## La3AlS in #221
M06-SX results
volume: 33.2 Å³/atom

## H2Pb2SOI2 in #8
r²SCAN+rVV10 results
lowest Γ-point phonon frequency excluding acoustic modes (imaginary reported as negative): 19.92 cm-1

## L12 Ni3In
PBEsol results
total magnetic moment per atom: 0.17 Bohr magnetons per atom

## Hf2ZrGa3 in Cmmm
r²SCAN+SOC results
density of states N(E) averaged over approximately E_F ± 0.2 eV: 0.590 states/eV per atom

## RuCuAl6 in #65
PBEsol results
K_0: 104 GPa

## TiNiCuSi2 in #119
r2SCAN results
ab-plane electron-phonon resistivity at 300 K: 16.93 μΩ·cm
phonon-limited resistivity along the c axis at 300 K: 17.84 μΩ·cm
electron-phonon coupling parameter: 0.261
electron mean free path at 300 K: 8.351 nm

## Ba2CrO4 in #139
PBEsol results
polycrystalline transverse sound velocity: 2.792 km s⁻¹
Debye temperature from elastic constants: 383.6 K

## SrCuSb in #187
LDA results
volume: 24.5 Å³/atom

## BeCd2HgTe4 in #121
PBEsol results
average electron effective mass: 0.07 m₀

## In3B4P4As3 in R3m
PBEsol results
enthalpy of formation: -0.08 eV per atom

## SiGe in P63/mmc
r2SCAN results
volume: 17.8 Å³/atom

## K2SnSe3 in #2
PBEsol results
volume: 32.8 Å³/atom

## CdSiO3 in R-3
DD-r²SCANH results
computed direct gap E_g,dir: 5.279 eV
observed: CdSiO3 (P21/c): band gap 5.1 eV (powder, 10 K, synchrotron UV-VUV luminescence excitation edge)

## AuI in #12
rev-vdW-DF2 results
lowest Γ-point phonon frequency excluding acoustic modes (imaginary reported as negative): 31.41 cm-1

## CrAg8 in #139
LDA results
total magnetic moment per atom: 0.48 Bohr magnetons per atom

## SrBi2O4 in #12
r²SCAN+D3(BJ) results
computed E_gap: 3.11 eV